DFT results

CsKF₂ in #123 by HSE06@PBE => computed E_g (direct) 7.190 eV
scrutinyite-type SnO₂(001) slab, 5.2 Å film by LDA => computed E_g (direct) 0.993 eV; vs measured: SnO2 (Pbcn): band gap = 3.74 eV (film, optical transmission)
AlSe in #12 by r2SCAN+D4 => computed E_g (direct) 2.548 eV
scheelite-type PbWO4 in I41/a by HSE06@PBE => computed E_g (direct) 4.310 eV; vs measured: band gap = 4.7 eV (thermoluminescence and photocurrent)
Na₄MgTe₂Cl₂ in #139 by LDA => computed E_g (direct) 1.250 eV
MgHgSeTe in #156 by revTPSS (remark: doubtful: the gap is so narrow that the bands may be crossed or inverted) => computed E_g (direct) 0.104 eV
Ga2TeSe in R3m by PBEsol+D3 => computed E_g (direct) 0.243 eV; vs measured: GaTe0.5Se0.5 (alloy, monoclinic, C2/m): band gap = 1.8 eV (nanostructure, photoluminescence)
InS in P63/mmc, sheet, 3 layers by PBE+D3 => computed E_g (direct) 1.250 eV; vs measured: bulk InS (β, orthorhombic): smallest direct gap = 2.58 eV
O1-NiO₂ in #164, 2D sheet, 1 layer by LDA => computed E_g (direct) 1.382 eV
β-Sn₃N₄(0001) slab in #176, 3.4 Å film by PBEsol => computed E_g (direct) 1.359 eV; vs measured: bulk Sn3N4 (γ, spinel, Fd-3m): band gap = 1.6 eV (direct, approximate)
CsTlP₂S₆(100) slab in #44, 14.2 Å film by PBEsol => computed E_g (direct) 1.697 eV
Cd₃HgZnTe₅(010) slab in #8, 4.5 Å film by PBEsol => computed E_g (direct) 1.855 eV
InAlSb₂ in #122 by PW91 => computed E_g (direct) 0.562 eV
1T-HfSe2 in P-3m1 by revPBE => computed E_g (direct) 1.482 eV; vs measured: smallest direct gap = 2.02 eV (1T, reflectivity)
orthorhombic Bi2Se3 in Pnma by HSE06@PBE => computed E_g (direct) 1.521 eV; vs measured: Bi2Se3 (tetradymite, R-3m): band gap = 0.27 eV (298 K)
TeSe(100) slab in #5, 22.3 Å film by HSE06@PBE => computed E_g (direct) 0.856 eV; vs measured: bulk Se0.5Te0.5 (alloy, P3121): optical gap = 0.75 eV (approximate, nominal composition, optical absorption)
Ga4TeSe3 in P2/m, sheet, 1 layer by LDA => computed E_g (direct) 1.534 eV
beta-ZrNCl, 2D sheet, 2 layers by PBEsol => computed E_g (direct) 2.098 eV; vs measured: bulk ZrNCl (R-3m): smallest direct gap = 3.4 eV (at an unstated temperature, by optical absorption)
In3GaSe3S in Cm, sheet, 1 layer by r2SCAN+D4 => computed E_g (direct) 2.017 eV
SnSiO₄(010) slab in #65, 6.5 Å film by HSE06@PBE => computed E_g (direct) 3.217 eV
SnGeN₂ in #46 by HSE06 => computed E_g (direct) 2.214 eV
high-temperature clinoenstatite (MgSiO₃) by HSE06@PBE => computed E_g (direct) 6.673 eV; vs measured: MgSiO3 (enstatite, Pbca): band gap = 8.8 eV (300 K, normal-incidence specular reflectance)
GaAlPSb in #160 by HSE06@PBE => computed E_g (direct) 0.889 eV
matlockite-type PbFBr(100) slab, 4.1 Å film by HSE06@PBE => computed E_g (direct) 4.493 eV
Si4H, sheet, with F for the outermost H by HSE06@PBE => computed E_g (direct) 2.227 eV
SnZnTe₂ in #160, 2D sheet, 1 layer by PBE0@PBE => computed E_g (direct) 2.549 eV
wurtzite GaAs in P63mc, (10-10) surface, 14.1 Å film by PBE+D3 => computed E_g (direct) 0.653 eV; vs measured: bulk GaAs (zincblende, F-43m): band gap = 1.43 eV
Mg₅CdO₆(100) slab in #12, 13.9 Å film by PBE => computed E_g (direct) 1.062 eV
cristobalite-like GeSe₂(110) slab in #122, 10.2 Å film by LDA => computed E_g (direct) 1.358 eV; vs measured: bulk GeSe2 (P21/c): band gap = 2.5 eV (crystalline)
AlSb(110) slab in #216, 13.1 Å film by HSE06@PBE => computed E_g (direct) 1.868 eV; vs measured: bulk AlSb (sphalerite, F-43m): smallest direct gap = 2.38 eV
HfTiO4 in P-421m by HSEsol => computed E_g (direct) 3.941 eV
MoSTe in #160, 2D sheet, 2 layers by r2SCAN (remark: doubtful: the gap is so narrow that the bands may be crossed or inverted) => computed E_g (direct) 0.485 eV